Calculated properties

Q: What does DFT (PBEsol) give for the (100) surface of Ga3PSb2 (Imm2) (6.2 Å film)?
A: The E_vac − E_F is 4.9 eV.

Q: What does DFT-LDA give for the (110) surface of B2 CoAl (Pm-3m) (8.0 Å film)?
A: The E_vac − E_F is 5.1 eV.

Task: estimate the MS2 result for a neutral vacancy on the B sublattice in a sheet of boron nitride (32-atom cell).
Answer: EA 5.8 eV

Q: What does PBE+D3(BJ) give for an atomically thin sheet of Mo2S4Se2W (Cm) (2 layers)?
A: The ⟨d_NN⟩ is 2.427 Å, the separation of the outermost nuclei along the surface normal is 9.669 Å and the average interlayer distance d is 6.181 Å.

Task: estimate the DFT (PBEsol) result for CoNi4Si5 (Cmmm).
Answer: ρ_calc 6.640 g cm⁻³, ⟨d_NN⟩ 2.395 Å, unit-cell parameter a 3.949 Å, b lattice parameter 19.82 Å, c lattice constant 2.774 Å and mean interatomic distance between silicon and its 8 nearest neighbouring atoms 2.416 Å

Q: What does r2SCAN meta-GGA give for Al2AsP (R3m)?
A: The directionally averaged hole effective mass (harmonic mean) is 0.307 mₑ.

Task: estimate the DFT (PBE) result for the (1 0 0) hafnium titanate surface (P-42_1m) (7.0 Å film).
Answer: EA 4.7 eV

Task: estimate the r2SCAN+rVV10 result for the (10-10) hcp technetium surface (P6_3/mmc) (11.8 Å film) (remark: doubtful: it includes the strain energy of another functional's geometry).
Answer: E_surf 3.0 J m⁻²

Experiment gives SnS2 (P-3m1) a smallest direct gap of 2.88 eV (CdI2 type (C6), direct transition, optical absorption).
Task: estimate the DFT-LDA result for 2H-tin disulfide (P-3m1).
Answer: calculated lowest direct band-gap energy E_dir 1.605 eV

Task: estimate the SevenNet-0 (machine-learned potential) result for PdNiSi2 (Pmn21) (remark: doubtful: it relaxed to a cell whose proportions differ from the given one's by over 8%).
Answer: formation energy per atom -0.5 eV/atom

Task: estimate the DFT (PBE) result for the (11-20) As2Ga5P2Sb surface (R3m) (8.1 Å film).
Answer: IP 5.0 eV

Q: What does DFT (PBEsol) give for a neutral Ga vacancy (site 1 of 3) in InGa6AlN8 (P-42m) (32-atom cell)?
A: The net magnetic moment of the simulation cell (spin only) is 3 μB and the maximum spin magnetic moment on a single atom is 0.243 μB.

Task: estimate the SevenNet-0 (machine-learned potential) result for AlN4ScY2 (R-3m).
Answer: lowest q = 0 optical phonon frequency ν_opt (minus sign if imaginary) 100.6 cm-1

Task: estimate the r2SCAN+D3(BJ) result for W2SSe3 (C2/m).
Answer: V/N 20 Å³/atom

Q: What does DFT (PBE) give for GeMoSi3W (P4mm)?
A: The V/N is 14 Å³/atom.

Task: estimate the CHGNet 0.3.0 (machine-learned potential) result for the (100) surface of orthorhombic MnCoSi (Pnma) (11.4 Å film).
Answer: E_surf 1.3 J m⁻²

Q: What does DFT (PBE) give for InN5Sc4 (I4/mmm)?
A: The calculated band gap E_g is 0.3 eV.

Q: What does DFT (PBEsol) give for Si3GeSn2 (Imm2)?
A: The shear modulus (VRH average) is 40.64 GPa, the aggregate Young's modulus Y (VRH) is 101.6 GPa, the isotropic Poisson ratio (VRH) is 0.251, the H_V (empirical estimate) is 6.136 GPa, the longitudinal acoustic velocity (polycrystalline average) is 5.272 km/s and the transverse acoustic velocity v_T in polycrystalline form is 3.042 km/s.

Task: estimate the r2SCAN+D3(BJ) result for an atomically thin sheet of SSe3Sn2 (P2_1/m) (1 layer).
Answer: ⟨d_NN⟩ 2.648 Å, separation of the outermost nuclei along the surface normal 3.186 Å, unit-cell parameter a 3.783 Å and b lattice parameter 6.540 Å

Task: estimate the DFT (PBEsol) result for the (11-20) MgN2Re surface (P6_3/mmc) (5.8 Å film).
Answer: density of states within about 0.2 eV of the Fermi energy 0.512 states/eV per atom

Task: estimate the DFT (PBE) result for the (1 1 1) L12 Au3Ni surface (Pm-3m) (6.8 Å film).
Answer: E_vac − E_F 5.3 eV

Task: estimate the PET-OMat-S+D3(BJ) (machine-learned potential) result for the (100) surface of TaNbP2 (Imm2) (8.3 Å film).
Answer: E_surf 3.4 J m⁻²

Task: estimate the HSE06@PBE result for a neutral vacancy on the O sublattice (site 4 of 5) in GeIn2O7Si (Cm) (33-atom cell).
Answer: calculated largest energy gap near the Fermi level 3.252 eV and calculated HOMO-LUMO gap 3.252 eV

As measured, InN (P63mc) has a volume of 15.39 Å³/atom (diffraction).
Task: estimate the DFT (PBEsol) result for rock-salt InN (Fm-3m).
Answer: V/N 12 Å³/atom